First-principles data

PET-MAD-S 1.6 (machine-learned potential) predicts that hexagonal WSi2 in P6222 (-2% biaxial strain in the (11-20) plane) (remark: without LO-TO splitting) has a maximum zone-center phonon frequency (no LO-TO splitting) of 467 1/cm. Experiment gives WSi2 (I4/mmm) a highest zone-centre phonon of 450 cm⁻¹ (film, Raman scattering).

RPBE+U gives WHfO4 in I-4m2 (on the lattice of HfTiO4) a mean density of states in a window of roughly ±0.2 eV centred on E_F of 0.511 states/eV per atom.

DFT-PBE predicts that AlAgSSe in R3m has an average volume per atom of 24 Å³/atom.

rev-vdW-DF2 gives SnGeS2 in Pmc21 an enthalpy of formation of -0.5 eV per atom.

vdW-DF-C09 predicts that SnSi2CGe2 in P3m1 has an enthalpy of formation of 0.3 eV per atom.

DFT-r2SCAN gives shcherbinaite (vanadium(V) oxide) (-2.4% biaxial strain in the (001) plane) a calculated smallest direct gap of 2.502 eV. When unstrained V2O5 (Pmmn) is measured, the smallest direct gap is 2.3 eV (powder, diffuse reflectance).

PW91 predicts that ZnCdMg2O4 in P4mm (+0.8% uniaxial strain along [110]) has an average volume per atom of 11 Å³/atom.

HSE06@PBE gives PtCdH6 in R-3 a calculated smallest direct gap of 3.322 eV.

PBE0@PBE gives ZnSe in P63mc (on the lattice of ZnS) a calculated smallest direct gap of 3.681 eV. Measurements on ZnSe (P63mc) find a band gap of 2.87 eV (at 15 K, by transmission spectroscopy, on a single crystal).

DFT (LDA) predicts that VMnS3 in C2/m has a magnetization M of 0.0 μB per atom.

PET-OMat-S (machine-learned potential) predicts that Ni2GeSi in Pmn2_1 has a G_VRH of 57.07 GPa and a modulus of elasticity (Hill average) of 151.8 GPa.

DFT-PBE gives ScAl3O6 in Cm (+1% biaxial strain in the (100) plane, other dimensions held) a nearest-neighbor distance averaged over all atoms of 1.882 Å, a smallest first-neighbour distance of aluminum of 1.773 Å and a distance from aluminum to the furthest atom in its first coordination sphere of 2.216 Å.

DFT-PBEsol gives cubic cesium tin tribromide in Pm-3m (-1% biaxial strain in the (110) plane) an average volume per atom of 38 Å³/atom.

HSE06@PBE predicts that a 2D sheet of platinum(IV) oxide (-1.6% biaxial strain in its plane) has a calculated E_gap of 3.5 eV.

TPSS gives PbTiSrBaO6 in Pmm2 (+2.4% biaxial strain in the (001) plane) (remark: doubtful) an orientationally averaged effective hole mass (harmonic average) of 1.191 m_e.

MACE-MPA-0 (machine-learned potential) predicts that CrZn3As2Cl2 in Cmm2 (+6.75% shear strain between [010] and [001]) has an E_strain of 7.726 meV per atom and a σ_shear of 1.720 GPa.

DFT-PBE predicts that Sn2Ag3Co3 in R3m (spins ferromagnetic) has a magnetization M of 0.5 μB per atom.

DFT-PBE predicts that hcp copper (-1.2% biaxial strain in the (11-20) plane) has an average volume per atom of 12 Å³/atom. When unstrained Cu (Fm-3m) is measured, the volume is 11.60 Å³/atom (diffraction).

DFT-PBEsol predicts that AlCs3O3 in P2_1/c (+3% shear strain between [100] and [010]) (remark: doubtful) has an orientationally averaged effective hole mass (harmonic average) of 5.657 m_e.

MS2 predicts that Sn2GeSi7 in Imm2 has an average volume per atom of 23 Å³/atom.

DFT-PBEsol gives a 2D sheet of MnCu2Br6 an ionization energy of 5.8 eV.

DFT-PBE predicts that ZrAlB4 in Pmmm (+2% biaxial strain in the (001) plane, other dimensions held) (remark: without LO-TO splitting) has a maximum zone-center phonon frequency (no LO-TO splitting) of 909 1/cm.

DFT-PBE gives zirconium orthosilicate in F-43m an electron band mass of 0.67 m_e.

DFT-PBEsol predicts that Ni6PtMn in Pmm2 (on the lattice of MnCoNi6) has a nearest-neighbor distance averaged over all atoms of 2.432 Å and a mean bond length between the Pt site and its 12 nearest neighbours of 2.481 Å.

SevenNet-0 (machine-learned potential) gives ZrSiC2 in P3m1 a C44 of 39.58 GPa, a Voigt-Reuss-Hill Poisson ratio ν_VRH of 0.362, a polycrystalline longitudinal sound velocity of 7.891 km s⁻¹, a transverse acoustic velocity v_T in polycrystalline form of 3.673 km s⁻¹ and a Debye temperature derived from elastic moduli of 519.3 K.

optB88-vdW gives Nb4CN3 in Imm2 a calculated E_gap of 0.0 eV.

DFT-PBE predicts that Sr2SnTiO6 in Fm-3m (at 15 GPa) has a calculated smallest direct gap of 3.421 eV.

HSE06@PBE gives Bi2OS2 in P4/nmm a calculated E_gap of 1.2 eV. In experiments on it, the optical gap is 0.99 eV (from a Tauc plot that assumes a direct transition, at an unstated temperature, by diffuse reflectance, on a powder).

SevenNet-l3i5 (machine-learned potential) predicts that WSiC2 in Pm (+0.5% uniaxial strain along [010]) has an average volume per atom of 12 Å³/atom.

HSE03 predicts that La3Pt3As4 in I-43d has a calculated E_gap of 0.0 eV.

PBE0 predicts that NbVLi2O6 in R-3 (on the lattice of Li2TaNbO6) (remark: doubtful: a control may not isolate what it is meant to, or may not be quite as described) has a calculated E_gap of 3.1 eV.

HSE06@PBE predicts that HgZn7SeTe7 in Pm (+2% uniaxial strain along [001]) has a calculated smallest direct gap of 1.198 eV.